DFT results

formula & symmetry & case & experiment & theory & remark & result \\
\hline
davemaoite (CaSiO₃) & No. 221 & substitutional cobalt on the calcium site, 12.5% Co doping & - & r²SCAN+rVV10 & doubtful: the cell's symmetry or starting geometry may have kept it from a lower structure & largest spin moment on one atom 2.740 μB \\
MgZn₃W₄O₁₆ & No. 3 & neutral oxygen vacancy defect (site 1 of 8), 24 atoms per supercell & - & r²SCAN & doubtful & largest spin moment on one atom 0.603 μB \\
CaFeTeO₆ & No. 149 & - & - & PBEsol+SOC & - & largest spin moment on one atom 1.734 μB; largest orbital moment on one atom, in size 0.092 μB \\
Ba₄MgCuGe₄O₁₄ & No. 81 & - & - & HSE06 & - & largest spin moment on one atom 0.773 μB \\
ilmenite-type MgSiO₃ & - & substitutional iridium on the magnesium site, 1 out of 14 & - & HSE06 & doubtful: differences from other cells or methods may come from unequal k-meshes, smearings or other settings & largest spin moment on one atom 0.756 μB \\
BiRu₂AlO₆ & No. 146 & - & - & HSE06 & - & largest spin moment on one atom 1.410 μB \\
monoclinic FeAsO4 & P21/c & - & ordered moment = 4.01 μB (for Fe, 4.2 K, time-of-flight neutron powder diffraction) & r²SCAN+rVV10 & not the ground state & largest spin moment on one atom 3.973 μB \\
Na₂Te₃Mo₃O₁₆ & No. 5 & neutral oxygen vacancy defect (site 6 of 8), 24 atoms per supercell & - & r²SCAN & doubtful: the result may have an error that comes from the set-up or the analysis & largest spin moment on one atom 0.481 μB \\
PrCo2B2 & I4/mmm & (101) surface, 9.9 Å film & - & PBEsol+SOC & - & largest spin moment on one atom 1.921 μB; largest orbital moment on one atom, in size 1.257 μB \\
Li2ReO3 & R-3c & neutral Li-on-Re antisite, 48-atom cell & - & HSE12 & - & largest spin moment on one atom 1.751 μB \\
FeCoNi₂ & No. 164 & - & - & HSE06 & doubtful: the run may have ended in a false, metastable or unconverged electronic or spin state & largest spin moment on one atom 3.128 μB \\
HMnOCl & Cmc21 & - & - & MS-B86bl & - & largest spin moment on one atom 4.549 μB \\
CuV₂O₆ & No. 2 & - & ordered moment = 0.72 μB (for Cu, assuming one of two possible magnetic structures, extrapolated to 0 K, by neutron diffraction, on a powder) & SCAN0 & - & largest spin moment on one atom 0.787 μB \\
TlMnCl3 & Pnma & (001) surface, 7.2 Å film & - & GGA-PBEsol & - & largest spin moment on one atom 4.379 μB \\
CoBr₂ & No. 164 & two-dimensional crystal, number of layers: 1 & - & r²SCAN & - & largest spin moment on one atom 2.607 μB \\
orthorhombic MgSiN₂ & No. 33 & substitutional yttrium on the magnesium site, 1 out of 8 & - & HSE06 & doubtful: differences from other cells or methods may come from unequal k-meshes, smearings or other settings & largest spin moment on one atom 0.246 μB \\
TiSi₄C₅ & No. 8 & substitutional phosphorus on the silicon site (site 4 of 4), 1 out of 12 & - & mBJ & - & largest spin moment on one atom 0.239 μB \\
NaSrRu₂O₆ & No. 26 & neutral strontium vacancy defect, 40 atoms per supercell & - & HSE12 & - & largest spin moment on one atom 1.654 μB \\
MgLa₂FeSe₃S₃ & No. 146 & - & - & HSE06 & - & largest spin moment on one atom 1.258 μB \\
NdH₂O₂Cl & No. 11 & - & - & SCAN+rVV10 & - & largest spin moment on one atom 2.623 μB \\
Y₂ZnMnO₆ & No. 12 & - & - & r²SCAN+rVV10 & - & largest spin moment on one atom 2.622 μB \\
Cu₂Ti₃O₈ & No. 12 & - & - & EV93 & not the ground state & largest spin moment on one atom 0.613 μB \\
SrPbTi2O6 & P-1 & neutral Ti vacancy (site 1 of 2), 40-atom cell & - & r²SCAN & - & largest spin moment on one atom 0.886 μB \\
PuPt2Si2 & P4/nmm & (100) surface, 4.2 Å film & - & LDA & not the ground state; doubtful: differences from other cells or methods may come from unequal k-meshes, smearings or other settings & largest spin moment on one atom 4.956 μB \\
HfZrSe₃Te & No. 12 & neutral selenium vacancy defect (next to 2 Hf and 1 Zr), 36 atoms per supercell & - & GGA-PBEsol & - & largest spin moment on one atom 0.000 μB \\
Mo₂VSe₂Te₄ & No. 156 & - & - & r²SCAN & doubtful: the moment doesn't fit the electron count, so bands are partly filled on this k-mesh & largest spin moment on one atom 1.266 μB \\
Ho₂O₃(0001) surface & No. 164 & d_slab = 11.5 Å & - & HSE06 & not the ground state & largest spin moment on one atom 3.947 μB \\
AuInCr4S8 & F-43m & - & - & MS0 & - & largest spin moment on one atom 2.956 μB \\
CsMnBiCl6 & P312 & - & - & HSE06 & - & largest spin moment on one atom 4.636 μB \\
RbSmC₂O₆ & No. 15 & - & - & HSE06 & - & largest spin moment on one atom 4.907 μB \\
Rb₂NaMnH₆ & No. 164 & neutral manganese vacancy defect, 60 atoms per supercell & - & HISS & doubtful: differences from other cells or methods may come from unequal k-meshes, smearings or other settings & largest spin moment on one atom 2.713 μB \\
ferropseudobrookite (FeTi₂O₅) & - & - & - & r²SCAN+rVV10 & - & largest spin moment on one atom 3.541 μB \\